In experiments on Cs2TeCl6 (Fm-3m), the optical gap is 2.51 eV (powder, optical absorption edge). r2SCAN+rVV10 predicts that vacancy-ordered double perovskite cesium hexachlorotellurate has a calculated band gap of 2.76 eV.
HSE gives monoclinic Ga2TlI3 in P21/m, monoclinic a calculated band gap of 2.24 eV.
HSE predicts that LiBa3Ru2O9 in Cmcm has a calculated band gap of 0.53 eV.
HSE predicts that Cu2Sc2O2SeS in P4mm has a calculated band gap of 2.38 eV.
HSE predicts that NaLaMn2As2O in P4/nmm has a calculated band gap of 1.65 eV.
r2SCAN+rVV10 predicts that monoclinic SiP4SeCl2 in P21/c, monoclinic has a calculated band gap of 0.97 eV.
r2SCAN+rVV10 gives rhombohedral Y3BaTe4 in R-3m, rhombohedral a calculated band gap of 0.00 eV.
r²SCAN gives orthorhombic SnTi2SrO6 in Amm2, orthorhombic a calculated band gap of 1.90 eV.
HSEsol predicts that GeSi3C4 in Pmn21 has a calculated band gap of 3.12 eV.
HSE predicts that MgSn2O5 in P-1 has a calculated band gap of 3.80 eV.
HSE gives tetragonal Ga2ZnSiN4 in I-42m, tetragonal a calculated band gap of 3.99 eV.
DD-r2SCANH with spin-orbit coupling predicts that GaSbSeS2 in Cmc21 has a calculated band gap of 2.26 eV.